optB86b-vdW run on HfPt3Se8, sheet, strained +1.6% along both in-plane axes finished: theoretical bandgap energy = 0.7 eV
PET-OMAD-S (machine-learned potential) run on trigonal In2BPSb2 [P3m1, trigonal] finished: V/N = 25 Å³/atom
DFT (PBE) run on monoclinic Si8C7Ge [Pm, monoclinic], +1% (001) biaxial strain, out-of-plane dimension fixed finished: average nearest-neighbor distance ⟨dNN⟩ = 1.936 Å, minimum distance from Ge to its nearest neighbors = 2.223 Å, longest Ge bond length in the first coordination shell = 2.265 Å
MACE-MPA-0 (machine-learned potential) run on TiFe [Pm-3m] finished: B0 = 175 GPa
DFT-LDA run on Mn2IrCoGe2 [P-6m2], +2% biaxial strain in the (0001) plane finished: DOS near EF (about ±0.2 eV) = 0.750 states/eV per atom, spin polarization near the Fermi level = -2.84 %, maximum local spin moment = 2.789 μ_B
DFT (PBEsol) run on cubic MnFeNiAl [F-43m, cubic] finished: B0 = 204 GPa
DFT-LDA run on cubic TmHg [Pm-3m, cubic] finished: V/N = 24 Å³/atom [measured: volume 23.96 Å³/atom (diffraction)]
DFT (PBEsol) run on ordered Hf0.5Zr0.5O2, sheet finished: IP = 7.9 eV
r2SCAN+D3(BJ) run on orthorhombic SiSe2 [Ibam, orthorhombic] finished: V/N = 28 Å³/atom [measured: volume 28.28 Å³/atom (diffraction)]
GW (G0W0@PBE) run on trigonal Al3PAs2 [P3m1, trigonal], under +4.5% shear between [11-20] and [0001] finished: theoretical minimum direct energy gap = 2.546 eV
DFT-LDA run on cubic Li6MgCl8 [Fm-3m, cubic], -2.25% (110) biaxial strain, out-of-plane dimension fixed finished: theoretical minimum direct energy gap = 6.065 eV
SevenNet-l3i5 (machine-learned potential) run on wurtzite-derived ZnSiN2, biaxially strained by -0.5% in the (001) plane finished: energy relative to the unstrained structure = 0.744 meV per atom, half-trace of the in-plane stress tensor (compression negative) = -2.271 GPa
DFT (PBE) run on cubic Y3GaC [Pm-3m, cubic] finished: V/N = 23 Å³/atom
PET-MAD-S 1.6 (machine-learned potential) run on orthorhombic ordered Hf0.5Ti0.5O2 [Pmn21, orthorhombic] finished: V/N = 11 Å³/atom
DFT (PBE) run on Sb2Se3, sheet, strained -2% along both in-plane axes finished: average nearest-neighbor distance ⟨dNN⟩ = 2.704 Å, z_max − z_min of the atomic positions = 6.100 Å, minimum distance from Sb to its nearest neighbors = 2.625 Å, longest Sb bond length in the first coordination shell = 3.036 Å
DFT (PBE) run on hexagonal MgCd2Se3 [P63mc, hexagonal] finished: crystal density = 4.662 g/cc, average nearest-neighbor distance ⟨dNN⟩ = 2.641 Å, a-axis length = 4.344 Å, lattice constant c = 21.19 Å, ⟨dNN⟩ (Se site, 4-fold coordination) = 2.657 Å
DFT-LDA run on PbO, sheet finished: theoretical bandgap energy = 2.6 eV
r2SCAN meta-GGA run on orthorhombic ScNbH2 [Pmmm, orthorhombic], +0.8% [100] uniaxial strain finished: DOS near EF (about ±0.2 eV) = 0.386 states/eV per atom, energy relative to the unstrained structure = 0.480 meV per atom, applied uniaxial stress (σ > 0 for tension) = 1.740 GPa
PET-OMat-S (machine-learned potential) run on Bi, sheet (remark: without LO-TO splitting) finished: highest-frequency Γ mode without LO–TO splitting = 145 cm⁻¹
MEAM (force field) run on orthorhombic MnCoNi6 [Pmm2, orthorhombic] finished: B0 = 187 GPa
DFT-LDA run on cinnabar HgTe (remark: doubtful: it relaxed to a cell whose proportions differ from the given one's by over 8%) finished: V/N = 27 Å³/atom [measured: HgTe (F-43m): volume 33.85 Å³/atom (diffraction)]
RPBE run on trigonal Lu2AuAlSe5 [P3m1, trigonal], P = 1 GPa finished: DOS near EF (about ±0.2 eV) = 0.151 states/eV per atom
AM05 run on monoclinic ordered Hf0.25Ti0.5Zr0.25N [P2/m, monoclinic] finished: V/N = 10 Å³/atom
PET-MAD-S 1.6+D3(BJ) (machine-learned potential) run on CuSbF2Br2 [Pmn21] finished: formation energy from the elements = -1.3 eV atom⁻¹
DFT-LDA run on fluorite-type CoSi2 finished: V/N = 12 Å³/atom [measured: volume 12.87 Å³/atom (diffraction)]
DFT (PBE) run on rhombohedral ordered Hf0.4Zr0.2Ti0.4N [R-3m, rhombohedral], -0.75% [0001] uniaxial strain finished: V/N = 11 Å³/atom
r2SCAN+D3(BJ) run on trigonal InGa2Al3As6 [P31m, trigonal] finished: single-crystal elastic constant C33 = 157.8 GPa, single-crystal elastic constant C44 = 34.07 GPa, Poisson's ratio (Hill) = 0.262, Vickers hardness (empirical model) = 6.336 GPa, aggregate compressional wave velocity VP = 5.284 km s⁻¹, transverse elastic wave velocity in the polycrystal = 3.003 km s⁻¹
EAM (force field) run on CoAuAl6 [P-6m2] finished: V/N = 18 Å³/atom
DFT (PBEsol) run on hexagonal Cr2N, +1.5% (0001) biaxial strain, out-of-plane dimension fixed finished: average nearest-neighbor distance ⟨dNN⟩ = 1.919 Å, minimum distance from N to its nearest neighbors = 1.914 Å, longest N bond length in the first coordination shell = 1.937 Å
HSE06@PBE run on rhombohedral BiAlO3 [R3m, rhombohedral], P = 2.5 GPa finished: theoretical bandgap energy = 3.9 eV
DFT-LDA run on cubic Pt3Al7 [Im-3m, cubic], biaxially strained by -3% in the (110) plane finished: V/N = 16 Å³/atom
SevenNet-l3i5 (machine-learned potential) run on monoclinic S2SiO6 [P21/c, monoclinic] finished: lowest ω_opt(Γ) (< 0 if imaginary) = 81.14 cm⁻¹